Computed values

Crystal & Space group & experimental value & Functional & Result \\
\hline
Mg2UTeO8 & Cmmm, no. 65 & - & r2SCAN+SOC & r2SCAN Eg w/ SOC 1.60 eV \\
Ti6AgIn5 & Cmmm, no. 65 & - & r2SCAN meta-GGA & Fermi-level density of states 0.27 per eV per atom \\
Pd2VSe4 & C2/m & - & r2SCAN meta-GGA & palladium 4d occupation number per atom 8.9; centre of gravity of the occupied Pd 4d states with respect to the Fermi energy -3.47 eV; vanadium 3d occupation number per atom 3.8; centre of gravity of the occupied V 3d states with respect to the Fermi energy -1.97 eV; selenium 4p occupation number per atom 4.4; centre of gravity of the occupied Se 4p states with respect to the Fermi energy -3.83 eV \\
UBr4F & I4/m, no. 87 & - & r2SCAN+rVV10 & avg. Bader vol. (U) 18.1 Å³; avg. Bader vol. (Br) 39.4 Å³; avg. Bader vol. (F) 15.9 Å³ \\
Gd2BiAuO6 & P-1 & - & r2SCAN meta-GGA & main component Vzz of the EFG tensor at Gd -6.95 ×10²¹ V/m²; asymmetry parameter of the electric field gradient at Gd 0.47; modulus of the gadolinium nuclear quadrupole coupling e²Qq/h 213 MHz; max. NQR freq. (Gd) 111 MHz; main component Vzz of the EFG tensor at Bi 22.6 ×10²¹ V/m²; asymmetry parameter of the electric field gradient at Bi 0.23 \\
SnGe2Si & I-42d, no. 122 & - & r2SCAN meta-GGA & shear modulus 48.7 GPa; E 118 GPa; transverse contraction ratio 0.21; mass density 4.92 g/cm3; modulus of hydrostatic compression 68.2 GPa; universal anisotropy 0.33 \\
Ag2FeI4 & I-42m, no. 121 & - & r2SCAN+U+rVV10 & silver 4d occupation number per atom 9.9; centroid of the occupied Ag 4d PDOS (E_VBM = 0) -2.75 eV; iron 3d occupation number per atom 6.3; centroid of the occupied Fe 3d PDOS (E_VBM = 0) -4.31 eV; iodine 5p occupation number per atom 5.5; centroid of the occupied I 5p PDOS (E_VBM = 0) -2.15 eV \\
Er2Rh3Si & R-3m & - & r2SCAN meta-GGA & free-carrier plasma frequency 4.55 eV; root-mean-square Fermi velocity 5.23 ×10⁵ m/s; ρλ 13.3 ×10⁻¹⁶ Ω m²; min. plasma freq. 3.53 eV; largest intraband plasma frequency 6.10 eV; product of bulk resistivity and mean free path (ρ0λ) along the optimal axis 7.73 ×10⁻¹⁶ Ω m² \\
Hf2Mn3Al & R-3m, no. 166 & - & r2SCAN meta-GGA & logarithmic volume derivative of the magnetic moment 1.34; modulus of hydrostatic compression 96.9 GPa \\
Ti2C (dititanium carbide) & P-3m1, no. 164 & - & r2SCAN meta-GGA & interband imaginary permittivity ε″ at 0.5 eV 30; interband imaginary permittivity ε″ at 0.75 eV 32; interband imaginary permittivity ε″ at 1 eV 28; interband imaginary permittivity ε″ at 1.25 eV 15; interband imaginary permittivity ε″ at 1.5 eV 18; interband imaginary permittivity ε″ at 2 eV 10 \\
Na2Se2 & P-62m & - & r2SCAN+rVV10 & shortest Se–Se distance 2.42 Å; distance between the nearest sodium and selenium atoms 2.96 Å \\
Sr2Ca2Bi2O & I4/mmm, no. 139 & - & r2SCAN+rVV10 & electron DOS mass mde 0.28 mₑ; effective density of states in the conduction band at room temperature 3.8e+18 cm⁻³; spacing of the two lowest CBs 0.74 eV; mh* 0.34 mₑ; mh* (DOS) 0.81 mₑ; valence-band effective DOS at room temperature 1.8e+19 cm⁻³ \\
HfCo2Zn & Fm-3m, no. 225 & - & r2SCAN meta-GGA & hafnium 5d density of states at the Fermi energy per eV per hafnium atom 0.38; cobalt 3d density of states at the Fermi energy per eV per cobalt atom 0.41; zinc 3d density of states at the Fermi energy per eV per zinc atom 0.018 \\
CeInGa2I6 & R3 & - & r2SCAN+U shifted to the HSE06 gap & lowest photon energy with direct absorption coefficient α_dir ≥ 1 μm⁻¹ 3.32 eV; theoretical absorption onset relative to the band gap 0.61 eV; lowest photon energy with direct absorption coefficient α_dir ≥ 10 μm⁻¹ 4.24 eV; α at 589 nm (direct transitions only) 0.00 per μm; theoretical maximum power conversion efficiency of a 0.5 μm thick solar cell from direct absorption 2.5 % \\
Ti6NbMn2 & C2/m & - & r2SCAN meta-GGA & magnetic moment 0.00 μ_B/atom \\
Bi6RuO12 & P-1, no. 2 & - & HSE06 hybrid DFT & theoretical band gap Eg 0.43 eV \\
Hf4Pd7Ga6 & Im-3m, no. 229 & - & r2SCAN meta-GGA & interband imaginary permittivity ε″ at 0.5 eV 67; interband imaginary permittivity ε″ at 0.75 eV 48; interband imaginary permittivity ε″ at 1 eV 59; interband imaginary permittivity ε″ at 1.25 eV 38; interband imaginary permittivity ε″ at 1.5 eV 24; interband imaginary permittivity ε″ at 2 eV 13 \\
MgB4O7 (magnesium tetraborate) & Cmcm, no. 63 & - & r2SCAN meta-GGA & CBM effective mass 0.60 mₑ \\
Ca2Fe(PO4)2·4H2O & P-1, no. 2 & volume 9.40 Å³/atom (diffraction) & r2SCAN+U & atomic volume 9.3 Å^3/atom \\
Na6IF12 & R-3, no. 148 & - & r2SCAN meta-GGA & formation enthalpy -2.32 eV per atom \\
KCaZnBr5 & C2/c, no. 15 & - & r2SCAN+rVV10 & atomic volume 32.8 Å^3/atom \\
K3CaIrO6 & R-3c, no. 167 & - & r2SCAN meta-GGA & magnetic moment 0.18 μ_B/atom \\
Ba3(SeO3)2Br2 & C2/c, no. 15 & - & r2SCAN meta-GGA & hole effective mass along c 2.8 mₑ; hole effective mass perpendicular to the bc plane 42 mₑ \\
C15H10N2OS & P-1, no. 2 & - & r2SCAN+rVV10 shifted to the HSE06 gap & lowest photon energy with direct absorption coefficient α_dir ≥ 1 μm⁻¹ 3.04 eV; theoretical absorption onset relative to the band gap 0.12 eV; lowest photon energy with direct absorption coefficient α_dir ≥ 10 μm⁻¹ 3.07 eV; α at 589 nm (direct transitions only) 0.00 per μm; theoretical maximum power conversion efficiency of a 0.5 μm thick solar cell from direct absorption 4.0 % \\
Ti3Sb & Pm-3m, no. 221 & - & r2SCAN meta-GGA & magnetic moment 0.00 μ_B/atom \\
CrNiSb2 & P-3m1, no. 164 & - & r2SCAN meta-GGA & distance between the nearest nickel and antimony atoms 2.61 Å; distance between the nearest chromium and nickel atoms 2.74 Å \\
B-type promethium sesquioxide & - & - & r2SCAN shifted to the HSE06 gap & principal refractive index at 589 nm (14° from a) 2.01; index of refraction at 589 nm for light polarized 24° from the c-axis 2.06; b-axis refractive index at 589 nm 2.06 \\
Na3Rh2VSe6 & C2/m & - & r2SCAN shifted to the HSE06 gap & refractive index approximately perpendicular to (001) at a wavelength of 589 nm 3.04; b-axis refractive index at 589 nm 3.05; principal refractive index at 589 nm (5° from a) 3.17 \\
La3Rh4Al2 & C2/m, no. 12 & - & r2SCAN meta-GGA & interband imaginary permittivity ε″ at 0.5 eV 70; interband imaginary permittivity ε″ at 0.75 eV 46; interband imaginary permittivity ε″ at 1 eV 33; interband imaginary permittivity ε″ at 1.25 eV 26; interband imaginary permittivity ε″ at 1.5 eV 23; interband imaginary permittivity ε″ at 2 eV 20 \\
Cs2TcF6 & P-3m1 & - & r2SCAN meta-GGA & shear modulus 12.2 GPa; E 31.6 GPa; transverse contraction ratio 0.29; mass density 4.68 g/cm3; modulus of hydrostatic compression 24.9 GPa; universal anisotropy 0.43 \\
RbTl2LaI6 & R3, no. 146 & - & r2SCAN+rVV10 & lanthanum 4f occupation number per atom 0.2; centroid of the occupied La 4f PDOS (E_VBM = 0) -1.03 eV; iodine 5p occupation number per atom 5.4; centroid of the occupied I 5p PDOS (E_VBM = 0) -1.41 eV \\
Fr2TlLuF6 & Fm-3m & - & r2SCAN meta-GGA & atomic volume 22.3 Å^3/atom \\